DFT results

| crystal | symmetry | system | functional | remark | result | lab value |
|---|---|---|---|---|---|---|
| tetragonal V₅W₁₁ | P4/mmm, no. 123 | Vac_W⁰ defect (site 1 of 4), 32-atom cell, W-rich | HSE06 | doubtful: it includes the strain energy of another functional's geometry | E_form 4.89 eV | - |
| (110) Heusler MgNi₂Sb surface | - | 10.8 Å film | r2SCAN | - | electron work function 4.08 eV | - |
| monoclinic CsSiTe₃ | Cc, no. 9 | V_Cs⁰ defect (17-fold site), 40-atom cell | PBEsol | - | theoretical largest gap near EF 1.109 eV; theoretical gap between the highest occupied and lowest unoccupied levels 0.000 eV | - |
| wurtzite-stannite Cu₂MnSiS₄ | - | V_Mn⁰ defect, 32-atom cell | r2SCAN+rVV10 | - | net magnetic moment of the simulation cell (spin only) 13 Bohr magnetons; highest spin magnetic moment among all atomic sites 4.285 Bohr magnetons | - |
| Cd2ZnS2Te | Imm2 | (100) surface, 6.2 Å film | HSE06 | doubtful: the cells may differ in a second way, such as a distortion that only some of them made, so their differences needn't come from the stated change | ionisation energy 5.93 eV | - |
| Ag2MnF6 | C2/m | O substituting for F (site 2 of 2), 5.56% O | PBEsol | - | theoretical largest gap near EF 0.879 eV; theoretical gap between the highest occupied and lowest unoccupied levels 0.135 eV | - |
| tetragonal Cs₂TaOCl₅ | I4mm, no. 107 | Arᵢ⁰ defect, 36-atom cell, from the pure elements | PBEsol | - | E_form 0.73 eV | - |
| (10-10) trigonal Cs₂SrMnBr₆ surface | P-3m1, no. 164 | 6.7 Å film | r2SCAN+rVV10 | - | specific surface energy 0.15 J/m² | - |
| tetragonal Ca₃Cu₂ | P4/mbm, no. 127 | Sc_Ca defect (6-fold site), 1 in 18 | r2SCAN | - | a 7.740 angstrom; lattice parameter c 4.282 angstrom; mean dopant-site bond length (CN = 6) 2.932 angstrom; relative change in mean atomic volume -1.954 % | - |
| (100) tetragonal Mo₂RuNi surface | I4/mmm, no. 139 | 7.6 Å film | LDA | - | electronic DOS in a window of about ±0.2 eV centered on the Fermi energy 0.926 states/eV per atom | - |
| (110) tetragonal YZrN₂ surface | P4/mmm, no. 123 | 4.7 Å film | HSE06 | - | electronic DOS in a window of about ±0.2 eV centered on the Fermi energy 0.385 states/eV per atom | - |
| (010) orthorhombic Pt₅PdGe₂Si surface | Amm2, no. 38 | 22.8 Å film | HSE06 | doubtful: it includes the strain energy of another functional's geometry | specific surface energy 1.46 J/m² | - |
| trigonal In₂Ga₄PAs₅ | P3m1, no. 156 | As_Ga⁰ defect (site 3 of 4), 36-atom cell | HSE06 | - | theoretical gap between the highest occupied and lowest unoccupied levels 0.325 eV; net magnetic moment of the simulation cell (spin only) 0.000 Bohr magnetons; highest spin magnetic moment among all atomic sites 0.000 Bohr magnetons | - |
| MgCu2Zn4 | R-3m | - | SevenNet-0 (machine-learned potential) | - | minimum optical phonon frequency ω_min at the Γ point (imaginary modes negative) 48.33 cm^-1 | - |
| monoclinic Ba₂PdPH | P2₁/m, no. 11 | - | AM05 | - | ΔHf -0.88 eV per atom | - |
| tetragonal Co₄PdAl₅ | P4/mmm, no. 123 | - | LDA+SOC | - | electronic DOS in a window of about ±0.2 eV centered on the Fermi energy 0.384 states/eV per atom | - |
| demicheleite-(Cl) (BiSCl) | - | Sb_S defect, 12.5% Sb | LDA | - | net magnetic moment of the simulation cell (spin only) 1 Bohr magnetons; highest spin magnetic moment among all atomic sites 0.222 Bohr magnetons | - |
| NaCl-type SrS | - | Hᵢ⁰ defect, 32-atom cell, S-rich | HSE06 | doubtful: it includes the strain energy of another functional's geometry | E_form 2.12 eV | - |
| (010) orthorhombic PbFe₂HfO₆ surface | Pmn2₁, no. 31 | 11.1 Å film | MS-B86bl | not the ground state | net magnetization 1.00 μ_B/atom | - |
| CsAuS | Cmcm | (010) surface, 8.4 Å film | TM | - | ionisation energy 3.95 eV | - |
| triclinic ordered GaP₀.₅As₀.₅ | P1, no. 1 | Al_Ga defect (site 3 of 4), under +2% of biaxial strain in the (010) plane ({110} on the underlying cubic axes), 1 in 16 | HSE06 | - | theoretical largest gap near EF 1.702 eV; theoretical gap between the highest occupied and lowest unoccupied levels 1.702 eV | undoped GaP0.5As0.5 (alloy, F-43m): band gap 2.0 eV (300 K) |
| sillimanite (Al₂SiO₅) | - | Ag_Al defect (4-fold site), 1 in 16 | r2SCAN+D3(BJ)-ATM | doubtful: the cell isn't fully relaxed | theoretical largest gap near EF 4.843 eV; theoretical gap between the highest occupied and lowest unoccupied levels 0.816 eV | undoped Al2SiO5 (Pnma): band gap 9.1 eV (single crystal, XPS valence edge plus core-level electron energy loss onset) |
| Mg7Zn | P-6m2 | neutral Zn vacancy, 48-atom cell | r2SCAN | doubtful | electronic DOS in a window of about ±0.4 eV centered on the Fermi energy 0.309 states/eV per atom | - |
| rhombohedral Lu₃Te₂SeH₃ | R32, no. 155 | - | vdW-DF-cx | - | V/N 17.2 Å³/atom | - |
| cubic Laves phase TiCo₂ | - | Nb_Ti defect, 1 in 8 | HSE06 | - | substitution energy E_sub 0.45 eV | - |
| orthorhombic In₂CrTeO₈ | Cmmm, no. 65 | - | r2SCAN | - | a 6.569 angstrom; b lattice parameter 6.861 angstrom; lattice parameter c 6.245 angstrom | - |
| (0001) trigonal Ag₈Cu surface | P-31m, no. 162 | 13.9 Å film | r2SCAN | - | electronic DOS in a window of about ±0.2 eV centered on the Fermi energy 0.308 states/eV per atom | - |
| Y3Au7Ga4 | P-1 | Si substituting for Ga (5-fold site), 1 in 8 | PBEsol | - | electronic DOS in a window of about ±0.4 eV centered on the Fermi energy 0.478 states/eV per atom | - |
| (110) cubic TaMn surface | Pm-3m, no. 221 | 6.4 Å film | LDA | - | electronic DOS in a window of about ±0.2 eV centered on the Fermi energy 1.135 states/eV per atom; spin polarisation of the electronic states near the Fermi level -31.00 %; highest spin magnetic moment among all atomic sites 1.121 Bohr magnetons | - |
| monoclinic WMoVSe₆ | Cm, no. 8 | isolated sheet, 1 layer | HSE06+D3(BJ) | - | theoretical energy gap 0.76 eV | - |
| IrRuCo2Ni4Al8 | Fmm2 | - | PBEsol | - | spin polarisation of the electronic states near the Fermi level -0.19 %; mixing enthalpy with respect to Pmm2 RuCoNi₂Al₄ and Pmm2 IrCoNi₂Al₄ -2.830 meV/atom | - |
| CrTiSiN | R3m | (11-20) surface, 4.3 Å film | PBEsol | - | specific surface energy 2.00 J/m² | - |